YTiSi (space group P4/nmm, No. 129) | DFT (r2SCAN) | shear modulus 60.5 GPa | Young's modulus 149 GPa | Poisson ratio 0.23 | density 4.41 g/cm³ | hydrostatic bulk modulus 93.2 GPa | universal anisotropy index 0.65
ordered IrIn0.5Ga0.5 (space group P4/mmm, No. 123) | DFT (r2SCAN) | shear modulus 81.5 GPa | Young's modulus 217 GPa | Poisson ratio 0.33 | density 15.4 g/cm³ | hydrostatic bulk modulus 218 GPa | universal anisotropy index 0.29
perovskite KZnF3 (space group Pm-3m) | DFT (r2SCAN) | shear modulus 39.9 GPa | Young's modulus 103 GPa | Poisson ratio 0.30 | density 4.05 g/cm³ | hydrostatic bulk modulus 84.7 GPa | universal anisotropy index 0.05 [measured: shear modulus 39.2 GPa (cubic perovskite, 295 K, Hill average of measured single-crystal elastic constants, ultrasonic pulse), Poisson's ratio 0.289 (cubic perovskite, 295 K, Hill average of measured single-crystal elastic constants, ultrasonic pulse), density 4.02 g/cm³ (perovskite), bulk modulus 79.97 GPa (cubic perovskite, 295 K, adiabatic, from single-crystal elastic constants, ultrasonic pulse)]
C13H12AgN3O3 (space group P-1, No. 2) | r2SCAN+rVV10 | shear modulus 6.0 GPa | Young's modulus 16.2 GPa | Poisson ratio 0.36 | density 2.00 g/cm³ | hydrostatic bulk modulus 14.1 GPa | universal anisotropy index 7.5
defect wurtzite C2HN3 | DFT (r2SCAN) | shear modulus 270 GPa | Young's modulus 611 GPa | Poisson ratio 0.13 | density 3.22 g/cm³ | hydrostatic bulk modulus 273 GPa | universal anisotropy index 0.23 [measured: bulk modulus 258 GPa (defect wurtzite)]
CaMn3O6 (space group P2_1/c, No. 14) | r2SCAN+U | shear modulus 72.4 GPa | Young's modulus 184 GPa | Poisson ratio 0.27 | density 4.58 g/cm³ | hydrostatic bulk modulus 130 GPa | universal anisotropy index 0.46
Y6Pt2C (space group P2_1/c, No. 14) | DFT (r2SCAN) | shear modulus 24.2 GPa | Young's modulus 64.8 GPa | Poisson ratio 0.34 | density 6.97 g/cm³ | hydrostatic bulk modulus 64.6 GPa | universal anisotropy index 0.90
YMnRu (space group Imma, No. 74) | DFT (r2SCAN) | shear modulus 34.0 GPa | Young's modulus 92.7 GPa | Poisson ratio 0.36 | density 7.50 g/cm³ | hydrostatic bulk modulus 111 GPa | universal anisotropy index 0.70
YCuF5 (space group C2/c) | DFT (r2SCAN) | shear modulus 31.0 GPa | Young's modulus 82.7 GPa | Poisson ratio 0.34 | density 4.07 g/cm³ | hydrostatic bulk modulus 80.7 GPa | universal anisotropy index 3.9
CaLaIn2 (space group I4/mmm) | DFT (r2SCAN) | shear modulus 26.1 GPa | Young's modulus 66.0 GPa | Poisson ratio 0.26 | density 5.74 g/cm³ | hydrostatic bulk modulus 46.4 GPa | universal anisotropy index 0.38
Bi4In2S9 (space group P-3c1, No. 165) | r2SCAN+rVV10 | shear modulus 20.9 GPa | Young's modulus 57.2 GPa | Poisson ratio 0.37 | density 5.88 g/cm³ | hydrostatic bulk modulus 72.8 GPa | universal anisotropy index 0.17
C13H11N3O3 (space group Pc, No. 7) | r2SCAN+rVV10 | shear modulus 5.0 GPa | Young's modulus 13.5 GPa | Poisson ratio 0.35 | density 1.53 g/cm³ | hydrostatic bulk modulus 14.5 GPa | universal anisotropy index 3.0
La5AgPb3 (space group P6_3/mcm, No. 193) | DFT (r2SCAN) | shear modulus 26.2 GPa | Young's modulus 67.0 GPa | Poisson ratio 0.28 | density 8.06 g/cm³ | hydrostatic bulk modulus 49.3 GPa | universal anisotropy index 0.11
Hf3N (space group P6_322, No. 182) | DFT (r2SCAN) | shear modulus 85.4 GPa | Young's modulus 218 GPa | Poisson ratio 0.28 | density 13.1 g/cm³ | hydrostatic bulk modulus 163 GPa | universal anisotropy index 0.07
Sr2RhPt3Zn4 (space group P-4m2) | DFT (r2SCAN) | shear modulus 29.4 GPa | Young's modulus 80.3 GPa | Poisson ratio 0.36 | density 9.69 g/cm³ | hydrostatic bulk modulus 97.5 GPa | universal anisotropy index 0.66
BaLu2Si3O10 (space group P2_1/m, No. 11) | DFT (r2SCAN) | shear modulus 49.8 GPa | Young's modulus 130 GPa | Poisson ratio 0.30 | density 5.75 g/cm³ | hydrostatic bulk modulus 107 GPa | universal anisotropy index 1.2
La2Cu (space group I4/mmm, No. 139) | DFT (r2SCAN) | shear modulus 20.4 GPa | Young's modulus 52.4 GPa | Poisson ratio 0.28 | density 6.52 g/cm³ | hydrostatic bulk modulus 40.1 GPa | universal anisotropy index 0.17
CsCa(CO3)F (space group P-62m) | DFT (r2SCAN) | shear modulus 28.0 GPa | Young's modulus 71.6 GPa | Poisson ratio 0.28 | density 3.70 g/cm³ | hydrostatic bulk modulus 54.3 GPa | universal anisotropy index 0.15
Y6AsTe3Se2 (space group C2/m, No. 12) | r2SCAN+rVV10 | shear modulus 40.3 GPa | Young's modulus 102 GPa | Poisson ratio 0.27 | density 6.01 g/cm³ | hydrostatic bulk modulus 74.0 GPa | universal anisotropy index 1.7
ScPd7Ga2 (space group I4/mmm, No. 139) | DFT (r2SCAN) | shear modulus 49.0 GPa | Young's modulus 133 GPa | Poisson ratio 0.35 | density 9.61 g/cm³ | hydrostatic bulk modulus 151 GPa | universal anisotropy index 0.30
low-temperature argyrodite Cu8GeS6 | DFT (r2SCAN) | shear modulus 24.3 GPa | Young's modulus 65.3 GPa | Poisson ratio 0.34 | density 5.40 g/cm³ | hydrostatic bulk modulus 67.7 GPa | universal anisotropy index 0.52 [measured: density 5.358 g/cm³ (α, orthorhombic, from X-ray cell)]
Zr2TiAgC (space group P4/mmm, No. 123) | DFT (r2SCAN) | shear modulus 95.9 GPa | Young's modulus 237 GPa | Poisson ratio 0.23 | density 6.72 g/cm³ | hydrostatic bulk modulus 149 GPa | universal anisotropy index 0.27
VMoTeSe3 (space group P3m1, No. 156) | r2SCAN+rVV10 | shear modulus 27.9 GPa | Young's modulus 69.2 GPa | Poisson ratio 0.24 | density 6.50 g/cm³ | hydrostatic bulk modulus 37.2 GPa | universal anisotropy index 3.2
K2Cu3As4O12 (space group C2/m, No. 12) | DFT (r2SCAN) | shear modulus 26.3 GPa | Young's modulus 67.0 GPa | Poisson ratio 0.27 | density 4.28 g/cm³ | hydrostatic bulk modulus 39.3 GPa | universal anisotropy index 2.6
Pd8Ge (space group I4/mmm) | DFT (r2SCAN) | shear modulus 29.8 GPa | Young's modulus 84.8 GPa | Poisson ratio 0.42 | density 11.5 g/cm³ | hydrostatic bulk modulus 183 GPa | universal anisotropy index 7.5
Sc3CSb (space group Cmmm, No. 65) | DFT (r2SCAN) | shear modulus 62.7 GPa | Young's modulus 154 GPa | Poisson ratio 0.22 | density 4.72 g/cm³ | hydrostatic bulk modulus 92.8 GPa | universal anisotropy index 0.42
CePtAl2 (space group Cmcm) | DFT (r2SCAN) | shear modulus 45.3 GPa | Young's modulus 115 GPa | Poisson ratio 0.27 | density 7.79 g/cm³ | hydrostatic bulk modulus 79.8 GPa | universal anisotropy index 0.69
Hf4FeNiP2 (space group Pm) | DFT (r2SCAN) | shear modulus 97.2 GPa | Young's modulus 244 GPa | Poisson ratio 0.25 | density 11.4 g/cm³ | hydrostatic bulk modulus 165 GPa | universal anisotropy index 0.35
Zr8C4O3 (space group C2/m, No. 12) | DFT (r2SCAN) | shear modulus 125 GPa | Young's modulus 310 GPa | Poisson ratio 0.24 | density 6.80 g/cm³ | hydrostatic bulk modulus 201 GPa | universal anisotropy index 0.06
β-Y2Si2O7 (space group C2/m) | DFT (r2SCAN) | shear modulus 62.4 GPa | Young's modulus 164 GPa | Poisson ratio 0.32 | density 4.01 g/cm³ | hydrostatic bulk modulus 145 GPa | universal anisotropy index 1.4 [measured: shear modulus 65 GPa, Young's modulus 188 GPa (beta (type C), ceramic, 300 K, nanoindentation), Poisson's ratio 0.32, density 4.05 g/cm³ (keiviite, monoclinic, thortveitite group); Y2Si2O7 (γ, P21/c): bulk modulus 112 GPa (ceramic)]
PdAu6Al (space group Amm2, No. 38) | DFT (r2SCAN) | shear modulus 21.3 GPa | Young's modulus 61.0 GPa | Poisson ratio 0.43 | density 16.2 g/cm³ | hydrostatic bulk modulus 151 GPa | universal anisotropy index 5.1
TiMnCoGa (space group F-43m) | DFT (r2SCAN) | shear modulus 50.2 GPa | Young's modulus 134 GPa | Poisson ratio 0.33 | density 7.12 g/cm³ | hydrostatic bulk modulus 131 GPa | universal anisotropy index 4.6